## tetragonal BaYF5 (P4/mmm, tetragonal), (001) plane strained biaxially by -2.25%
HISS results
calculated lowest direct bandgap: 9.746 eV

## monoclinic Mg2NaInSe4 (Cm, monoclinic)
DFT-HSE06 results
calculated lowest direct bandgap: 1.951 eV

## trigonal Ga7AlS8 (P3m1, trigonal)
B1WC results
calculated lowest direct bandgap: 2.721 eV

## GeS2 (P21/c), on the lattice of SiS2
TPSSh results
calculated lowest direct bandgap: 3.244 eV

## scheelite YNbO4
DSH results
calculated lowest direct bandgap: 6.669 eV
experiment: YNbO4 (monoclinic fergusonite, C2/c): band gap = 4.55 eV (powder, UV-vis diffuse reflectance)

## monoclinic Na2Al2STeSe2 (C2, monoclinic), at the lattice parameters of Ag2Al2STeSe2
DFT-HSE06 results
calculated lowest direct bandgap: 3.939 eV

## α-V2O5 (Pmmn), +1% biaxial strain in the (001) plane
PBE0 results
calculated lowest direct bandgap: 4.422 eV
experiment: unstrained V2O5 (Pmmn): smallest direct gap = 2.3 eV (powder, diffuse reflectance)

## tetragonal CdBe4SSe4 (I-4m2, tetragonal)
r²SCAN+SOC results
calculated lowest direct bandgap: 2.699 eV

## trigonal Li6NBr3 (P-3m1, trigonal)
DD-RSH-CAM results
calculated lowest direct bandgap: 3.993 eV

## orthorhombic BeCd4Se3Te2 (Imm2, orthorhombic)
DD-r²SCANH results
calculated lowest direct bandgap: 1.747 eV

## rhombohedral AgAlS2 (R-3m, rhombohedral)
PBE0 results
calculated lowest direct bandgap: 3.860 eV
experiment: AgAlS2 (I-42d): band gap = 3.13 eV (single crystal, room-temperature gap)

## monoclinic CsBr2 (C2/m, monoclinic)
DD-r²SCANH results
calculated lowest direct bandgap: 4.029 eV

## tetragonal MgTeO4 (I-4, tetragonal), at the lattice parameters of MgSeO4
DFT-PBEsol results
calculated lowest direct bandgap: 3.159 eV

## LaYMo2N6 (Amm2), -1.5% biaxial strain in the (010) plane
optB88-vdW results
calculated lowest direct bandgap: 0.878 eV

## orthorhombic Al2PSb (Pmc21, orthorhombic), (001) plane strained biaxially by +0.5%
DFT-PBEsol results
calculated lowest direct bandgap: 0.745 eV

## GeBi2SeTe3 (R3m)
ωB97X results
remark: doubtful
calculated lowest direct bandgap: 4.166 eV

## BiSbSTeSe (Cm), -1% biaxial strain in the (100) plane
r²SCAN+D3(BJ) results
calculated lowest direct bandgap: 0.477 eV

## monoclinic Ba2Bi2O2S3 (C2/m, monoclinic)
optB88-vdW results
calculated lowest direct bandgap: 1.688 eV

## monoclinic Si2SnGe (Cc, monoclinic), +1% [001] uniaxial strain
DFT (LDA) results
calculated lowest direct bandgap: 0.550 eV

## SiSe2 (P-3m1)
optB88-vdW results
calculated lowest direct bandgap: 1.113 eV

## orthorhombic MgSiN2
rMS-RPBEl results
calculated lowest direct bandgap: 4.725 eV
experiment: MgSiN2 (Pna21): smallest direct gap = 6.35 eV (film, optical transmittance)

## tetragonal RuIn3 (P42/mnm, tetragonal), shear strain of +1.2% between the [001] and [110] directions
optB88-vdW results
calculated lowest direct bandgap: 0.572 eV

## monoclinic Li2MgTiSe4 (P2/m, monoclinic)
SCAN0 results
calculated lowest direct bandgap: 1.631 eV

## orthorhombic Hg4SSe2Te (Pmm2, orthorhombic), at the lattice parameters of Cd4SSe2Te
HISS results
calculated lowest direct bandgap: 0.170 eV

## trigonal Mg2CdZn3Te6 (P3m1, trigonal), (0001) plane strained biaxially by +1.6%
DFT-PBEsol results
calculated lowest direct bandgap: 1.101 eV

## trigonal SnSi3 (P3m1, trigonal), -2% [0001] uniaxial strain
evGW@r²SCAN results
calculated lowest direct bandgap: 0.718 eV

## trigonal BTe (P-3m1, trigonal)
HSEsol results
calculated lowest direct bandgap: 3.487 eV

## trigonal ScKTe2 (P-3m1, trigonal)
evGW@r²SCAN results
calculated lowest direct bandgap: 3.144 eV

## orthorhombic CdSn2O5 (Cmcm, orthorhombic), at the lattice parameters of ZnSn2O5
DFT-HSE06 results
calculated lowest direct bandgap: 2.730 eV

## triclinic Sc2SnSe5 (P-1, triclinic)
HSE06+D3(BJ) results
remark: doubtful: the gap is so narrow that the bands may be crossed or inverted
calculated lowest direct bandgap: 0.743 eV

## NaHS (I4mm)
DFT (LDA) results
calculated lowest direct bandgap: 2.453 eV

## AlGa3GeO8 (Cm)
DD-r²SCANH results
calculated lowest direct bandgap: 6.192 eV